L12 FePt3 (space group Pm-3m) by GGA-PBEsol (remark: not the ground state) -> DOS near E_F (about ±0.4 eV) 1.116 states/eV per atom, degree of spin polarisation around E_F -39.78 %, highest spin moment of any atom 3.197 μ_B, MAE per atom (> 0 for easy axis) 0.000 meV atom⁻¹, volumetric magnetocrystalline anisotropy K_mc (positive for easy axis, negative for easy plane) 0.000 MJ/m³, local orbital moment on the most magnetic species 0.078 μ_B [measured: ordered moment = 3.3 μB (for Fe); FePt3 (chemically disordered, Fm-3m): magnetic anisotropy constant = 0.006 MJ/m³ (film, uniaxial Ku, disordered by ion irradiation)]
TiSnSe4 (space group C2/m) by r2SCAN+D3(BJ) -> average distance from Se to its 3 nearest neighbors 2.640 Å
Te2Se, atomically thin sheet, bilayer, parallel stacking, Te over Se by DFT-LDA -> theoretical direct band gap 0.548 eV
CaF2 (space group Fm-3m) by PET-MAD-S 1.6 (machine-learned potential) -> volume per atom 13.5 Å^3/atom [measured: volume = 13.59 Å³/atom (diffraction)]